At the DFT-PBEsol level, bismuth iron sulfide (BiFeS3) [No. 160] shows a mean atomic volume of 19.8 Å³/atom.
At the DFT (LDA) level, lead cadmium selenide (PbCdSe2) [No. 187] shows a mean atomic volume of 31.6 Å³/atom.
According to DFT-PBE, B2GaLaO6 [No. 146] has a lowest optical phonon frequency at Γ (imaginary shown as negative) of 107.1 cm^-1.
At the DFT (LDA) level, ordered Hf0.25Ti0.75O2 [No. 139] shows a calculated band gap Eg of 1.22 eV.
At the GLLB-SC level, BST50 (BaSrTi2O6) [No. 123] (lattice parameters set to BaSrHf2O6 values) shows a calculated band gap Eg of 3.35 eV. As measured, Ba0.5Sr0.5TiO3 (alloy, Pm-3m) has an optical gap of 3.96 eV (film).
At the PBE+D3 level, rock-salt lutetium monosulfide [No. 225] shows a ΔHf of -2.02 eV per atom. In the lab, it shows a formation enthalpy of -416.6 kJ/mol (powder, 298 K, Knudsen effusion mass spectrometry with Gibbs-Duhem integration).
At the HSE06@PBE level, magnesium thallium indium hydride (Mg2TlInH6) [No. 123] ((100) plane strained biaxially by +1.2%) shows a calculated lowest direct bandgap of 2.501 eV.
According to DFT (LDA), zirconium tin sulfide (ZrSnS4) [No. 10] (remark: doubtful: it includes the strain energy of another functional's geometry) has a ΔHf of -1.03 eV per atom.
According to rev-vdW-DF2, 1T-platinum diselenide [No. 164] (-2% uniaxial strain parallel to [0001]) (remark: without LO-TO splitting) has a highest Γ-point phonon frequency of 220 cm^-1.
According to PET-OMat-S (machine-learned potential), CN5V5Zr [No. 156] ((0001) plane strained biaxially by +2%) has a mean atomic volume of 9.5 Å³/atom.
At the DFT-PBEsol level, CsLuC2O6 [C2/c] (at 5 GPa) shows a first-shell O bond distance (max.) of 1.311 Å and a ΔV/V of -15.62 %.
At the SevenNet-0 (machine-learned potential) level, intermetallic NbWMo2 [No. 225] shows a B0 of 257 GPa.
According to DFT-HSE06, a sheet of LiAlCl4 has an E_vac − E_CBM of 2.60 eV.
According to DFT-r2SCAN, tetragonal silicon disulfide [No. 122] (-4.5% uniaxial strain parallel to [100]) has a lowest optical phonon frequency at Γ (imaginary shown as negative) of 125.1 cm^-1.
At the PET-OMat-S (machine-learned potential) level, PbS3Si [No. 161] (+1% uniaxial strain parallel to [0001]) shows a mean atomic volume of 29.0 Å³/atom.
At the PET-OMat-S (machine-learned potential) level, zinc-blende BP [F-43m] (+2.25% biaxial strain in the (001) plane) shows a mean atomic volume of 12.2 Å³/atom. In the lab, unstrained BP (F-43m) shows a volume of 11.77 Å³/atom (diffraction).
At the DFT-PBE level, cubic perovskite SrNbO3 [Pm-3m] shows a length of lattice vector a of 4.062 Å, a volumetric mass density of 5.661 g/cm3, a mean nearest-neighbour (NN) spacing of 2.199 Å, a shortest O nearest-neighbour distance of 2.031 Å and a first-shell O bond distance (max.) of 2.031 Å. When it is measured, a = 4.02 Å (cubic perovskite).
According to HSE06@PBE, ordered Ge0.5Si2.5N4 [No. 6] ((001) plane strained biaxially by +1%) has a calculated lowest direct bandgap of 5.699 eV.
According to DFT-r2SCAN, TaNbCN [P3m1] (+1.2% uniaxial strain along [0001]) has a length of lattice vector a of 2.994 Å, a unit-cell parameter c of 5.800 Å, a volumetric mass density of 11.06 g/cm3, a mean nearest-neighbour (NN) spacing of 2.247 Å, a shortest N nearest-neighbour distance of 2.260 Å and a first-shell N bond distance (max.) of 2.277 Å.
At the DFT (LDA) level, InGaAl2Sb4 [Cm] shows a B0 of 54 GPa.
At the DFT-PBEsol level, scandium gallium aluminum nitride (Sc2Ga2AlN5) [No. 119] shows a mean atomic volume of 12.3 Å³/atom.
According to DFT-r2SCAN, strontium magnesium cobalt oxide (Sr3MgCoO6) [No. 167] (ferromagnetic (0001) sheets with alternating magnetization) has a maximum local spin moment of 0.851 Bohr magnetons.
At the RPBE level, intermetallic Li3LaBi2 [No. 164] ((0001) plane strained biaxially by +1%) shows a mean atomic volume of 25.9 Å³/atom. In the lab, unstrained Li3LaBi2 (P-3m1) shows a volume of 24.06 Å³/atom (200 K, diffraction).
At the DFT-PBEsol level, intermetallic AuInSn2 [No. 99] ((001) plane strained biaxially by +0.5%) (remark: doubtful: the k-mesh, or the interpolation on it, may be too coarse) shows a density of electronic states g(E) within roughly 0.2 eV on either side of the Fermi level of 0.451 states/eV per atom and an average Fermi velocity of 8.080 10⁵ m/s.
According to SevenNet-0 (machine-learned potential), CaHgOS [No. 186] has a stiffness matrix element C44 of 27.10 GPa, a Hill-averaged Poisson ratio of 0.319, a polycrystalline P-wave velocity of 4.254 km/s, a vt (polycrystal) of 2.192 km/s and a Debye temperature (elastic) of 266.9 K.
According to RPBE+D3, AsIn3PSb [No. 8] ((100) plane strained biaxially by +2.4%) has a mean atomic volume of 31.3 Å³/atom.
At the DFT-PBEsol level, barium iron hafnium oxide (BaFe2HfO6) [No. 146] (-3.6% biaxial strain in (0001), no Poisson relaxation) shows a magnetic moment per atom of 0.00 μB/atom.
At the MACE-MPA-0 (machine-learned potential) level, magnesium tin nitride (MgSnN2) [No. 156] (pressure: 8 GPa) (remark: without LO-TO splitting) shows a highest Γ-point phonon frequency of 661 cm^-1.
According to DFT-r2SCAN, rock-salt scandium nitride has a volumetric mass density of 4.270 g/cm3, a mean nearest-neighbour (NN) spacing of 2.255 Å, a length of lattice vector a of 4.510 Å and an average nearest-neighbor distance at the 6-coordinate Sc site of 2.255 Å. Measurements on it find a density of 4.21 g/cm³ (cubic, theoretical (fully dense) density) and a = 4.509 Å (diffraction).
At the PET-MAD-S 1.6 (machine-learned potential) level, Sb3Ga4As7 [R3m] (remark: doubtful: the cells may differ in a second way, such as a distortion that only some of them made, so their differences needn't come from the stated change) shows a lowest optical phonon frequency at Γ (imaginary shown as negative) of 25.61 cm^-1.
At the PET-OMAD-S+D3(BJ) (machine-learned potential) level, TiO2 [P3221] (remark: without LO-TO splitting) shows a highest Γ-point phonon frequency of 979 cm^-1. When TiO2 (rutile, P42/mnm) is measured, the highest zone-centre phonon is 826 cm⁻¹ (B2g, highest Raman-active mode).
At the DFT-r2SCAN level, yttrium scandium aluminum nitride (YScAlN3) [No. 156] shows a conduction-band effective mass of 0.31 m_0.